r2SCAN+rVV10 gives LaLuO₃ (space group No. 12) (under uniaxial strain of +1% in the [100] direction) a calculated energy band gap of 4.22 eV. In experiments on LaLuO3 (Pnma), the optical gap is 5.6 eV (at an unstated temperature, on a single crystal).
TASK predicts that SnGeC₂ (space group No. 8) (biaxial ε_∥ = -0.5%, (001) plane) has a reciprocal of the direction-averaged inverse hole effective mass of 0.351 mₑ.
GGA-PBEsol predicts that rock-salt LiCl (space group No. 225) (biaxial ε_∥ = +1%, (110) plane) has a softest optical mode frequency at q = 0 (negative if unstable) of 186.7 1/cm, an average high-frequency dielectric constant of 3.062 and a direction-averaged n(0) of 1.750. In experiments on unstrained LiCl (Fm-3m), the electronic permittivity is 2.75 (optical) and the refractive index is 1.646 (extrapolated to infinite wavelength).
r²SCAN predicts that ZrHf₃O₈ (space group No. 21) (remark: doubtful: it includes the strain energy of another functional's geometry) has an E_form of -3.75 eV atom⁻¹.